First-principles data

Q: What does DFT (PBEsol) give for rock-salt zinc monosulfide in Fm-3m, #225?
A: The density is 5.113 g/cm³, the mean distance to the nearest neighbour is 2.510 Å, the lattice constant a is 5.021 Å and the shortest distance from Zn to another atom is 2.510 Å.
In the lab, ZnS (hexagonal, P63mc) shows a density of 3980 kg/m³, or 3.98 g/cm³ (298 K).

Q: What does DFT (PBE) give for WVSi4 in P4/mmm, #123?
A: The volume is 13.3 Å³ per atom.

Task: estimate the DFT (PBEsol) result for WIr2Ti in P4/mmm, #123.
Answer: density of states within about 0.2 eV of the Fermi level 0.827 states/eV per atom, mean Fermi velocity 4.206 10⁵ m/s, shear modulus (Hill average) 125.6 GPa, Young's modulus (Hill average) 330.1 GPa, elastic constant C11 534.1 GPa and elastic constant C12 143.4 GPa

Task: estimate the DFT (PBEsol) result for CsRb3I4 in Pm-3m, #221.
Answer: birefringence (extraordinary less ordinary index) 0.000

Task: estimate the PET-OMAD-S (machine-learned potential) result for SrAgP in P63/mmc.
Answer: volume 22.5 Å³ per atom
When it is measured, the volume is 23.09 Å³/atom (diffraction).

Q: What does DFT (PBE) give for CoAgAl2 in Fm-3m?
A: The density of states within about 0.2 eV of the Fermi level is 0.588 states/eV per atom and the mean Fermi velocity is 5.174 10⁵ m/s.

Q: What does DFT (PBEsol) give for CaPd2Ge2 in I4/mmm, #139?
A: The volume is 18.4 Å³ per atom.

Q: What does revPBE give for BAlN2 in R-3m, #166?
A: The theoretical band gap is 2.70 eV.

Q: What does DFT (PBEsol) give for rock-salt ScSe in Fm-3m (remark: without LO-TO splitting)?
A: The top optical phonon is 246 cm⁻¹.

Q: What does DFT (PBEsol) give for osmium in P63/mmc, #194 (+0.8% biaxial strain in the (0001) plane)?
A: The volume is 14.1 Å³ per atom.
Measurements on unstrained Os (P63/mmc) find a volume of 13.98 Å³/atom (diffraction).

Task: estimate the PBE+D4 result for cubic BAs in F-43m (+3% biaxial strain in the (001) plane, other dimensions held).
Answer: theoretical band gap 0.80 eV
Experiment gives unstrained BAs (F-43m) a band gap of 1.8 eV (approximate value).

Q: What does DFT (PBEsol) give for Hf2ZrTiN4 in I-4m2, #119 (remark: without LO-TO splitting)?
A: The top optical phonon is 561 cm⁻¹.

Task: estimate the EAM (force field) result for copper (at 12 GPa).
Answer: volume 11.0 Å³ per atom
Measurements on Cu (Fm-3m) at ambient pressure find a volume of 11.81 Å³/atom (diffraction).

Task: estimate the DFT (PBEsol) result for Sc2InN3 in I4/mmm, #139.
Answer: lowest optical phonon at the zone centre (negative if imaginary) 133.3 cm⁻¹, mean lattice thermal conductivity at 300 K 16.02 W/(m K), lattice thermal conductivity across the c axis at 300 K 18.32 W/(m K) and mean lattice thermal conductivity at 300 K with a single isotope of each element 16.04 W/(m K)

Q: What does PET-OMAD-S (machine-learned potential) give for ScIn2AlN4 in Cmmm, #65?
A: The shear modulus (Hill average) is 108.2 GPa, the Young's modulus (Hill average) is 274.7 GPa, the Poisson's ratio (Hill average) is 0.270, the longitudinal speed of sound in a polycrystal is 7.209 km/s, the transverse speed of sound in a polycrystal is 4.047 km/s and the elastic Debye temperature is 598.5 K.

Task: estimate the DFT (PBEsol) result for GaBP2 in P-4m2, #115 (remark: without LO-TO splitting).
Answer: top optical phonon 675 cm⁻¹